Calculated properties

Calculations on Ga1 Li5 O4 in Pbca with HSE06 hybrid DFT yield a volume of 9.4 Å³ per atom. Experiment gives it a volume of 9.60 Å³/atom (diffraction).
With HSE06 hybrid DFT, we obtain for P2 S6 Zn2 in C2 a computed least direct gap of 3.52 eV.
Calculations on Mn4F11 in P1 with r2SCAN+U+rVV10 yield a largest atomic moment of 4.01 μB, a magnetisation of 1.00 T and a lead of parallel spins over the best other order of 11 meV per magnetic atom.
With r2SCAN meta-GGA, we obtain for Cd1 F4 Tl2 in Pnnm a computed least direct gap of 3.79 eV.
Calculations on Fe1 O10 Sr9 in R$\bar{3}$m with r2SCAN+U yield a volume of 16.3 Å³ per atom.
With r2SCAN meta-GGA, we obtain for Bi1 Cs1 Hf2 O6 in Pmn2$_{1}$ a computed band gap of 4.34 eV.
Calculations on Li3 Sb2 Y1 in P$\bar{3}$m1 with DFT (PBE) yield a magnetic moment of 0.00 μB per atom.
Calculations on Co1 Mn1 Pt2 in I$\bar{4}$m2 with r2SCAN+rVV10 yield a largest atomic moment of 3.91 μB, a magnetisation of 0.47 T, a size of the spin polarisation at Fermi level of 39 % and a lead of parallel spins over the best other order of -139 meV per magnetic atom.
With r2SCAN meta-GGA, we obtain for Na2PdCl4 in P4/ncc a computed least direct gap of 1.46 eV.
Calculations on Ba1 La2 O4 in Fd$\bar{3}$m (ISPIN = 1) with r2SCAN meta-GGA yield a density of 5.51 g/cm³ and a cohesive energy of 6.45 eV/atom.
With r2SCAN meta-GGA, we obtain for In2 Na1 P1 S2 in I$\bar{4}$m2 a magnetic moment of 0.00 μB per atom.
With r2SCAN meta-GGA, we obtain for Co1 Li1 N2 Y1 in P2$_{1}$/c a formation energy of -0.87 eV per atom.
With r2SCAN+rVV10, we obtain for Cl3 Hf1 N3 Ti2 in P2/c a computed band gap of 1.23 eV.
With r2SCAN+U, we obtain for Cr4 Li3 O8 in R$\bar{3}$m a formation energy of -2.31 eV per atom.
Calculations on RbAcS2 in P63mc with HSE06 hybrid DFT yield a computed least direct gap of 4.02 eV, a computed band gap with spin-orbit coupling of 3.82 eV, a density of 4.70 g/cm³ and an energy above competing phases of 29 meV/atom.
With r2SCAN meta-GGA, we obtain for As4 K2 Mn5 in P$\bar{4}$m2 a formation energy of -0.56 eV per atom.
With optB86b-vdW, we obtain for Br2 Cl2 O1 Te1 in P1 an energy above competing phases of 116 meV/atom.
With r2SCAN+U+rVV10, we obtain for Cl3 Cr1 Tl1 in P2$_{1}$/c a largest atomic moment of 3.42 μB, a magnetisation of 0.00 T and a lead of parallel spins over the best other order of -4 meV per magnetic atom.
Calculations on Al8 Fe4 Sm1 in I4/mmm with r2SCAN meta-GGA yield a formation energy of -0.37 eV per atom.
With r2SCAN+rVV10, we obtain for scheelite-type KOsO$_{4}$ a spin polarisation of a current along its best direction of 0.0 %, a largest altermagnetic splitting of 0.00 eV and a mean altermagnetic splitting of 0.000 eV.
Calculations on As2 Si1 Tl2 in Ibam with r2SCAN+rVV10 yield a volume of 26.9 Å³ per atom.
Calculations on AgBiTe2 in P21/m with r2SCAN+rVV10 yield a density of 7.56 g/cm³ and a cohesive energy of 2.85 eV/atom. When AgBiTe2 (phase not stated) is measured, the density is 8.14 g/cm³ (X-ray density).
With r2SCAN meta-GGA, we obtain for Ag1 Cs2 F6 Tl1 in Fm$\bar{3}$m a density of 5.98 g/cm³, an energy above competing phases of -25 meV/atom and a cohesive energy of 3.48 eV/atom.
With HSE06 hybrid DFT, we obtain for TiCl2 in P-3m1 a computed least direct gap of 2.90 eV and a density of 2.48 g/cm³. As measured, TiCl2 (C6, P-3m1) has a density of 3.13 g/cm³.
Calculations on Ca1 Ni2 O6 Rh1 in C2 with r2SCAN meta-GGA (remark: the magnetic order is undecided) yield a largest atomic moment of 0.91 μB, a magnetisation of 0.00 T and a lead of parallel spins over the best other order of -1 meV per magnetic atom.
Calculations on Ca1 Cl2 in Fm$\bar{3}$m with DD-RSH-CAM yield a computed excess of the least direct gap over the band gap by DD-RSH-CAM of 0.00 eV.
With r2SCAN+rVV10, we obtain for Ra2BaBr6 in I4/mmm a formation energy of -2.50 eV per atom.
With r2SCAN meta-GGA, we obtain for Ga1 Mn2 S4 in Fd$\bar{3}$m a formation energy of -0.91 eV per atom.
Calculations on Ba1 Ge1 K2 S4 in C2 (ISPIN = 1) with r2SCAN meta-GGA yield a density of 3.12 g/cm³ and a cohesive energy of 3.84 eV/atom.
With r2SCAN meta-GGA, we obtain for Fe1 Hf1 in Pm$\bar{3}$m a volume of 15.4 Å³ per atom.
With DFT (PBE), we obtain for In1 Pd1 Tb1 in P$\bar{6}$2m a density of 9.44 g/cm³, an energy above competing phases of -39 meV/atom and a states at Fermi level of 0.88 per eV per atom.
Calculations on Cr3V2O10 in Cm with r2SCAN+U yield a formation energy of -2.27 eV per atom.